Calculated properties

compound	space group	system	functional	remark	result	lab value
hcp elemental lithium	P6₃/mmc	uniaxial [11-20] strain of +2%, laterally clamped	MEAM (force field)	-	lowest zone-center optical phonon frequency (negative if imaginary) 123.4 cm-1	-
GeSi2	Cm	+0.8% uniaxial strain along [010]	DFT-PBE	doubtful	electron band mass 0.25 m_0	-
Cd2SnS2Se	P3m1	-	DFT-PBE	-	density 4.725 g/cm3; average distance from each atom to its closest neighbor 2.656 Å; a-axis length 4.582 Å; length of lattice vector c 9.405 Å; mean distance between the tin site and the 4 closest atoms 2.647 Å	-
B2 ScRu	-	pressure: 12 GPa	DFT-PBEsol	-	V/N 14.9 Å³/atom	ScRu (Pm-3m) at ambient pressure: volume = 16.43 Å³/atom (diffraction)
K₂HgO₂	I4/mmm	(110) biaxial strain, ε = -1%	DFT-PBEsol	-	V/N 20.6 Å³/atom	unstrained K2HgO2 (I4/mmm): volume = 21.42 Å³/atom (diffraction)
Zr₃Si₃N₈	P-6	same cell size and shape as Ge₃Si₃N₈	DFT-PBE	-	average distance from each atom to its closest neighbor 1.786 Å; mean distance between the zirconium site and the 4 closest atoms 2.033 Å	-
InAl₂As₂Sb	Imm2	same cell size and shape as GaAl₂As₂Sb	MACE-MPA-0+D3(BJ) (machine-learned potential)	-	lowest zone-center optical phonon frequency (negative if imaginary) 56.30 cm-1	-
GaInPSb	R3m	+1.6% uniaxial strain along [0001]	PET-MAD-S 1.6 (machine-learned potential)	-	strain energy per atom 2.160 meV per atom; σ (uniaxial, tension positive) 1.575 GPa	-
GaSe	-	sheet, on the lattice of GaTe	DFT-HSE06	-	calculated lowest direct band-gap energy E_dir 1.719 eV	-
y-YPS	-	[100] axis strained uniaxially by +2%	revPBE	-	electron band mass 0.49 m_0	-
body-centered cubic vanadium metal	-	pressure: 1.5 GPa	PET-MAD-S 1.6 (machine-learned potential)	-	V/N 13.3 Å³/atom	V (Im-3m) at ambient pressure: volume = 13.73 Å³/atom (diffraction)
CoBN2	P-6m2	-	DFT (LDA)	doubtful: it relaxed to a cell whose proportions differ from the given one's by over 8%	V/N 9.8 Å³/atom	-
TiSn2S3Se3	P3m1	-	PBE+D3(BJ)	-	V/N 22.6 Å³/atom	-
TiRh₂CuAl₈	Cmmm	[001] axis strained uniaxially by +3%	DFT-PBE	-	V/N 18.2 Å³/atom	-
Na₃TaNb₂O₉	Amm2	-	DFT-PBEsol	-	density 5.201 g/cm3; average distance from each atom to its closest neighbor 2.036 Å; a-axis length 11.77 Å; unit-cell parameter b 5.590 Å; length of lattice vector c 5.625 Å; mean distance between the sodium site and the 12 closest atoms 2.802 Å	-
Al5InN6	P4/mmm	-	BLYP	doubtful: it includes the strain energy of another functional's geometry	ΔHf -0.98 eV atom⁻¹	-